Computed values

formula	symmetry	system	theory	remark	result	measured
hexagonal ReB₂	-	C-on-B substitution (C(B)), on 1 of 16 sublattice sites	r2SCAN	-	N(E) within ~0.4 eV of EF 0.174 states/eV per atom	-
zinc-blende BP	F-43m	neutral P vacancy (V(P)), cell size N_atoms = 32	HSEsol	-	calculated occupied-unoccupied gap 0.000 eV; maximum local spin moment 0.093 Bohr magnetons	-
rock-salt BaTe	Fm-3m	neutral interstitial C atom (Cᵢ), cell size N_atoms = 32	PBE+D3(BJ)	-	M_tot per cell 2 Bohr magnetons; maximum local spin moment 0.657 Bohr magnetons	-
CuAg₃Cl₄	P-43m	Mg-on-Cu substitution (Mg(Cu)), on 1 of 4 sublattice sites	PBE	-	substitutional energy -2.06 eV	-
(001) CuP₂ surface	P2₁/c	d_slab = 7.0 Å	PBE	-	mean nearest-neighbour (NN) spacing 2.214 Å; z_max − z_min of the slab's atomic positions 5.910 Å; shortest interatomic contact 2.150 Å	-
(110) antifluorite Mg₂Pb surface	-	d_slab = 9.8 Å	PBE	-	mean nearest-neighbour (NN) spacing 2.957 Å; z_max − z_min of the slab's atomic positions 7.825 Å; shortest interatomic contact 2.914 Å	-
YTaSe6	Pm	-	r2SCAN	doubtful: it includes the strain energy of another functional's geometry	enthalpy of formation -0.98 eV per atom	-
ordered Zn₀.₇₅Cd₀.₂₅Te	P6₃mc	-	bond-order (force field)	-	volume 29.0 Å^3/atom	-
PtNiCu₂	C2/m	-	PET-OMat-S (machine-learned potential)	-	GH 67.97 GPa; VRH-averaged elastic modulus E 181.4 GPa; Hill-averaged Poisson ratio 0.334; longitudinal sound velocity vl (polycrystalline) 4.661 km s⁻¹; S-wave velocity of the polycrystalline material 2.325 km s⁻¹; Debye temperature (elastic) 334.0 K	-
NbLi	Pm-3m	-	PBE	-	N(E) within ~0.4 eV of EF 0.670 states/eV per atom	-
HfZrO4	I41/a	-	SevenNet-0 (machine-learned potential)	-	enthalpy of formation -3.44 eV per atom	-
(001) rutile HfO₂ surface	-	d_slab = 6.4 Å	PBE	-	surface energy 1.65 J/m²	-
W₂B	I4/mcm	-	PBE	-	volume 12.4 Å^3/atom	volume 12.26 Å³/atom (diffraction)
CsCdF₃	R-3m	Ca-on-Cs substitution (Ca(Cs)), biaxially strained by +3% in the ordered crystal's own (111) plane, 1 out of 8	PET-OMat-S (machine-learned potential)	-	substitutional energy -1.22 eV	-
(001) ordered Hf₀.₅Ti₀.₅Si₂ surface	P2/c	d_slab = 9.1 Å	SevenNet-0 (machine-learned potential)	-	surface energy 1.28 J/m²	-
Mg5Ge	R32	-	PBE	-	N(E) within ~0.2 eV of EF 0.464 states/eV per atom	-
(001) rock-salt YS surface	Fm-3m	d_slab = 10.9 Å	r2SCAN	-	N(E) within ~0.2 eV of EF 0.486 states/eV per atom	-
TiVSi4	P2/c	-	revPBE	doubtful: it includes the strain energy of another functional's geometry	enthalpy of formation -0.48 eV per atom	-
ordered SrTe₀.₂₅S₀.₇₅	Pm-3m	-	r2SCAN	-	longitudinal sound velocity vl (polycrystalline) 4.694 km s⁻¹; S-wave velocity of the polycrystalline material 2.787 km s⁻¹; Debye temperature (elastic) 294.6 K	-
vacancy-ordered double perovskite Rb₂HfCl₆	-	-	SevenNet-0 (machine-learned potential)	-	enthalpy of formation -2.08 eV per atom	-
(100) Ru₂GaP surface	P2₁	d_slab = 9.4 Å	PBEsol	-	mean nearest-neighbour (NN) spacing 2.329 Å; z_max − z_min of the slab's atomic positions 8.586 Å; shortest interatomic contact 2.241 Å	-
GaInN2	R-3m	(10-10) surface, 5.4 Å film	LDA	doubtful: it includes the strain energy of another functional's geometry	surface energy 2.14 J/m²	-
Cs₂TeBr₃Cl₃	Fmm2	-	PBEsol	-	electron effective mass m* 0.49 m_0	-
CoNi	R-3m	neutral Co vacancy (V(Co)), cell size N_atoms = 32	r2SCAN	-	N(E) within ~0.4 eV of EF 1.017 states/eV per atom; spin polarization near the Fermi level -75.20 %; M_tot per cell 39.08 Bohr magnetons; maximum local spin moment 1.956 Bohr magnetons	-